First-principles data

| Formula | Space group | Case | experimental value | Theory | Volume [Å³/atom] |
|---|---|---|---|---|---|
| B1 Mg2 O5 Ti1 | Pbam | - | - | r²SCAN | 9.7 |
| Hg1 Pm4 S2 | Cmcm | - | - | r²SCAN+rVV10 | 26.8 |
| β-As₂Te₃ | - | - | As2Te3 (C2/m): volume = 28.25 Å³/atom (diffraction) | r²SCAN+rVV10 | 28.3 |
| O8 Sc2 V3 | C2 | - | - | r²SCAN | 11.7 |
| zinc-blende CoN | - | - | - | GGA-PBEsol | 9.2 |
| Ba2 Bi1 Sb2 | Immm | - | volume = 36.55 Å³/atom (293 K, diffraction) | r²SCAN+rVV10 | 36.6 |
| Er5Si3 | P63/mcm | - | - | r²SCAN | 23.5 |
| S2 Sc3 Se2 | R3̄m | - | - | r²SCAN | 21.8 |
| Li2BiCo3O8 | P4332 | no spin | - | r²SCAN+U | 10.1 |
| Ag1 Mg2 Rh1 | P4/mmm | - | - | r²SCAN | 16.3 |
| orthorhombic YF₃ | Pnma | - | volume = 11.96 Å³/atom (diffraction) | r²SCAN | 12.0 |
| Ga3 Pd1 Sr1 | Cmcm | - | - | r²SCAN | 20.1 |
| Ga2 Mg2 S5 | P3̄m1 | - | - | rev-vdW-DF2 | 20.3 |
| C1 Ga1 Hf2 | P6₃/mmc | - | - | r²SCAN | 16.2 |
| Bi2 Ge2 S5 | P3̄m1 | - | - | rev-vdW-DF2 | 23.4 |
| Cd4 Te5 Zn1 | R3m | - | - | HSE | 34.1 |
| Fe2 La2 S5 | Cmc2₁ | - | volume = 20.85 Å³/atom (diffraction) | r²SCAN | 20.7 |
| Bi12O16(AsO4) | I23 | - | - | r²SCAN | 16.4 |
| Ti3Re | Fm-3m | - | - | r²SCAN | 16.0 |
| Al1 Te1 | R3m | - | - | HSE06+D3 | 29.3 |
| Cr3AlC2 MAX phase | P63/mmc | - | - | GGA-PBEsol | 10.0 |
| Ir2 Ru1 Te6 | C2/m | - | - | HSE | 24.2 |
| Mo2 O6 Sc1 | P4₂/mnm | - | - | r²SCAN | 11.5 |
| Ni | Fm-3m | no spin | Ni (Fm-3m): volume = 10.94 Å³/atom (diffraction) | r²SCAN | 10.4 |